At the r2SCAN level, rock-salt CsCl (Fm-3m) shows an average volume per atom of 42.7 A^3/atom. Measurements on it find a volume of 43.24 Å³/atom (diffraction).

According to HSEsol, a sheet of SbGaSe2S (two monolayers in the same orientation, selenium above sulfur) (remark: doubtful) has an ionization potential (IP) of 5.59 eV.

According to MACE-MPA-0 (machine-learned potential), calcite-type GaBO3 has a ΔH_f of -2.28 eV/atom.

At the PBE level, In2SbAs (P3m1) (1 + 1 superlattice) shows a mass density of 5.358 g/cm3, a mean nearest-neighbour (NN) spacing of 2.734 Å, a unit cell dimension a of 4.525 Å, a cell length c of 7.449 Å, a mean nearest-neighbour (NN) distance of antimony for a coordination number of 4 of 2.833 Å and a mean nearest-neighbour (NN) distance of arsenic for a coordination number of 4 of 2.727 Å.

According to PW91, face-centered cubic Au (remark: doubtful) has a density of states N(E) averaged over approximately E_F ± 0.4 eV of 0.284 states/eV per atom.

According to r2SCAN, a sheet of NbSe2 (bilayer, one layer rotated by 180°, Se at the hollow site) has a work function φ of 5.72 eV.

At the WC level, MgInNb6 (P-4m2) (2 + 2 superlattice) (remark: doubtful: it includes the strain energy of another functional's geometry) shows a ΔH_f of 0.15 eV/atom.

According to LDA, a sheet of CdBr2 has a ΔH_f of -1.10 eV/atom.

According to GW (G₀W₀@PBE), CsRbSnCl6 (F-43m) (1:1 superlattice) has a calculated band gap of 5.08 eV.

According to PBE, GaBIn2P4 (P-4m2) (3 + 3 superlattice) has a mass density of 4.332 g/cm3, a mean nearest-neighbour (NN) spacing of 2.327 Å, a unit cell dimension a of 3.820 Å, a cell length c of 34.21 Å, a mean nearest-neighbour (NN) distance of gallium for a coordination number of 4 of 2.359 Å and a mean nearest-neighbour (NN) distance of boron for a coordination number of 4 of 2.166 Å.

According to PBE, Ir4Pd3Au3 (Pmmm) (1 + 1 superlattice) (remark: doubtful: it includes the strain energy of another functional's geometry) has a ΔH_f of 0.32 eV/atom.

According to PET-OMAD-S (machine-learned potential), Sn2Pb2S2SeTe (Pm) (2 + 2 superlattice) has a ΔH_f of -0.43 eV/atom.

At the MACE-MPA-0 (machine-learned potential) level, HfTiH4 (P4/nmm) (2 + 2 superlattice) (remark: doubtful: it relaxed to a cell whose proportions differ from the given one's by over 8%) shows a shear modulus (VRH average) of 58.35 GPa, a VRH Young's modulus of 156.9 GPa, a Poisson's ratio (Hill) of 0.345, an isotropic aggregate V_P of 5.550 km s⁻¹, a transverse sound velocity v_t of the polycrystalline aggregate of 2.702 km s⁻¹ and a Debye temperature from elastic wave velocities of 452.3 K.

According to PBEsol, NaCl-type CsBr has an average volume per atom of 46.6 A^3/atom.

At the PBE level, ordered Mg0.25Cd0.25Zn0.5S (P3m1) (2:2 superlattice) shows a harmonic average of the effective mass of holes over crystal directions of 0.595 mₑ.

At the r2SCAN level, CsLaHf2O6 (Amm2) shows a harmonic average of the effective mass of holes over crystal directions of 1.386 mₑ.

According to PBE+D3, ordered ZnTe0.25S0.25Se0.5 (P3m1) (2:2 superlattice) has a harmonic average of the effective mass of holes over crystal directions of 0.266 mₑ.

According to PBE+D3(BJ), WSeS (P-6m2) (2:2 superlattice) has a mass density of 8.780 g/cm3, a mean nearest-neighbour (NN) spacing of 2.473 Å, a unit cell dimension a of 3.214 Å, a cell length c of 12.47 Å, a mean nearest-neighbour (NN) distance of sulfur for a coordination number of 3 of 2.421 Å and a mean nearest-neighbour (NN) distance of selenium for a coordination number of 3 of 2.525 Å.

According to PBE, GeSi2 (I41/amd) has an elastic stiffness constant C44 of 68.81 GPa, a Poisson's ratio (Hill) of 0.208, a calculated Vickers hardness (empirical relation) of 8.705 GPa, an isotropic aggregate V_P of 6.875 km s⁻¹, a transverse sound velocity v_t of the polycrystalline aggregate of 4.173 km s⁻¹ and a Debye temperature from elastic wave velocities of 493.4 K.

At the LDA level, a sheet of BiSbSe3 (2L, θ = 0°, Se aligned over a deeper Se atom) (remark: doubtful) shows an electron affinity χ of 5.38 eV.

According to r2SCAN+rVV10, a sheet of TaS2 (two layers, turned 180°, S over Ta) has a calculated band gap of 0.00 eV.

At the PBEsol level, PdNiGeSi (Pmm2) shows a density of states N(E) averaged over approximately E_F ± 0.4 eV of 0.310 states/eV per atom.

At the LDA level, a sheet of PbHgTe2 (bilayer, parallel stacking, Te above a hollow site) (remark: doubtful) shows an electron affinity χ of 5.03 eV.

At the PBEsol level, TaNbO4F2 (Pmma) (2 + 2 superlattice) shows a mean nearest-neighbour (NN) distance of niobium for a coordination number of 6 of 1.961 Å.